{"formula": "Cs2CAs2", "sg": "I4/mmm", "xc": "GGA-PBEsol", "calculated bandgap energy [eV]": 1.34}
{"formula": "ZrGa2F8", "sg": "C2/m", "xc": "GW (G0W0@r2SCAN)", "calculated bandgap energy [eV]": 7.23}
{"formula": "Au4B4TeSSe6", "sg": "P1", "xc": "BEEF-vdW", "calculated bandgap energy [eV]": 0.90}
{"formula": "MnFeGe", "sg": "Pmmn", "xc": "rev-vdW-DF2+SOC", "calculated bandgap energy [eV]": 0.00}
{"formula": "rock-salt InSe", "case": "at 1.5 GPa", "xc": "HSE12s", "calculated bandgap energy [eV]": 0.00, "experiment": "InSe (layered bulk crystal, polytype not specified, R3m) at ambient pressure: band gap 1.35 eV (optical transmission)"}
{"formula": "Sr6TeS4Se", "sg": "C2/m", "case": "at 0.5 GPa", "xc": "HSE", "calculated bandgap energy [eV]": 2.94}
{"formula": "ZrNbMn2Ge2", "sg": "P4mm", "xc": "r²SCAN", "calculated bandgap energy [eV]": 0.00}
{"formula": "CdZn2STe2", "sg": "C222", "case": "+1% biaxial strain in the (001) plane", "xc": "HSE12", "calculated bandgap energy [eV]": 0.94}
{"formula": "C3H12AlN", "sg": "R3m", "case": "on the lattice of C3H12GaN", "xc": "DFT-LDA", "calculated bandgap energy [eV]": 5.05}
{"formula": "Mo3S4", "sg": "R-3", "case": "at 6 GPa", "xc": "r²SCAN", "calculated bandgap energy [eV]": 0.00, "experiment": "Mo3S4 (Mo6PbS8 type, R-3) at ambient pressure: band gap 0 eV (a metal, no gap)"}
{"formula": "Nb8Au", "sg": "I4/mmm", "case": "+1% biaxial strain in the (001) plane", "xc": "HSE12s", "calculated bandgap energy [eV]": 0.00}
{"formula": "Al3SiCP2N", "sg": "P1", "xc": "revM06", "calculated bandgap energy [eV]": 2.03}
{"formula": "LiVIrAl", "sg": "F-43m", "case": "on the lattice of LiTaIrAl", "xc": "MS2", "calculated bandgap energy [eV]": 0.30}
{"formula": "VAu5Ag2", "sg": "I4/mmm", "xc": "HSEsol", "calculated bandgap energy [eV]": 0.00}
{"formula": "CuMoO4-III", "sg": "P-1", "case": "+2% biaxial strain in the (001) plane", "xc": "HSE", "calculated bandgap energy [eV]": 2.68}
{"formula": "LuPd5Al4", "sg": "P4/mmm", "xc": "DFT-LDA", "calculated bandgap energy [eV]": 0.00}